Compound; Space group; System; Theory; Remark; Result; observed
C-type O3Sc2; -; substitutional Br impurity at the O site, 1/24 substitution; hybrid DFT (HSE06); -; "calculated largest gap near EF 3.659 eV; calculated E_LUMO − E_HOMO 1.702 eV; cell spin magnetic moment 1 Bohr magnetons; max. atomic spin moment ms 0.159 Bohr magnetons"; undoped O3Sc2 (Ia-3): band gap 6.3 eV
CsH3Na2 (010); No. 71; 9.5 Å thick film; HSEsol; doubtful: it includes the strain energy of another functional's geometry; surface energy σ 0.2 J/m^2; -
CsLuTe2; P63/mmc; (11-20) surface, 11.0 Å film; hybrid DFT (HSE06); -; CBM depth below vacuum 2.2 eV; -
Bi3Sb3O3AsS5; Cm; close pair; PBEsol+D3; doubtful: it includes the strain energy of another functional's geometry; E_int of the pair (< 0 for attraction) 0.059 eV; -
CrCu3Pd3 (0001); No. 176; 11.0 Å thick film; hybrid DFT (HSE06); not the ground state; calculated Eg 0.0 eV; -
InLa2Si2; No. 127; substitutional Bi impurity at the Si site, 1/12 substitution; PET-OMAD-S (machine-learned potential); -; substitutional energy 0.5 eV; -
Ru5Ir; P-62m; (10-10) surface, 12.1 Å film; hybrid DFT (HSE06); -; calculated Eg 0.0 eV; -
MgLa2; Cmcm; -; v2-sregTM; -; density of states within about 0.2 eV of the Fermi energy 1.234 states/eV per atom; -
Al3Fe4; No. 139; -; DFT (PBEsol); without LO-TO splitting; highest optical phonon frequency at Γ 378 cm^-1; -
Al5PdY3 (10-10); No. 189; 18.1 Å thick film; DFT (r2SCAN); -; density of states within about 0.2 eV of the Fermi energy 0.524 states/eV per atom; -
BaGa4Mg6; No. 187; neutral missing Ga atom (9-fold site), 33-atom cell, chemical potentials of the pure elements; hybrid DFT (HSE06); doubtful: it includes the strain energy of another functional's geometry; formation enthalpy 1.5 eV; -
LiRhS2 (10-10); No. 164; 6.2 Å thick film; DFT (PBEsol); -; VBM depth below vacuum 5.6 eV; -
Al2AsIn2Sb3 (11-20); No. 156; 11.0 Å thick film; EV93; -; CBM depth below vacuum 3.4 eV; -
C5V2Zr3; No. 166; substitutional Hf impurity at the Zr site (site 2 of 2), 1/12 substitution; DFT (r2SCAN); doubtful: the cells may differ in a second way, such as a distortion that only some of them made, so their differences needn't come from the stated change; density of states within about 0.4 eV of the Fermi energy 0.275 states/eV per atom; -
AlNiPdTi (110); No. 216; 10.6 Å thick film; hybrid DFT (HSE06); -; calculated Eg 0.0 eV; -
Sb6TeO12; R-3; -; r2SCAN+D3(BJ); doubtful; harmonic average of the effective mass of holes over crystal directions 1.857 mₑ; -
CNiO3; No. 167; neutral O self-interstitial, 40 atoms/cell; DFT (r2SCAN); not the ground state; "calculated largest gap near EF 1.935 eV; calculated E_LUMO − E_HOMO 1.935 eV"; -
MoNb8V2 (100); No. 12; 15.1 Å thick film; DFT (r2SCAN); -; density of states within about 0.2 eV of the Fermi energy 1.274 states/eV per atom; -
AgCs2F6Sc; No. 225; -; SevenNet-l3i5 (machine-learned potential); -; E_f -3.0 eV atom⁻¹; -
BiInS2 (100); No. 11; 12.5 Å thick film; DFT (LDA); -; density of states within about 0.2 eV of the Fermi energy 0.140 states/eV per atom; -
GeSi8C; Imm2; -; SOGGA; -; density of states within about 0.4 eV of the Fermi energy 0.082 states/eV per atom; -
CoMnO4; No. 12; two-dimensional (2D) nanosheet, 3L; MGGAC; -; magnetic moment 0.7 Bohr magnetons per atom; -
CaLa2O4RhS2; No. 2; -; DFT (r2SCAN); -; "density of states within about 0.4 eV of the Fermi energy 0.223 states/eV per atom; spin polarisation in the vicinity of the Fermi level -66.92 %; max. atomic spin moment ms 0.576 Bohr magnetons"; -
VNi; P4/mmm; (110) surface, 10.6 Å film; DFT (LDA); -; density of states within about 0.2 eV of the Fermi energy 1.202 states/eV per atom; -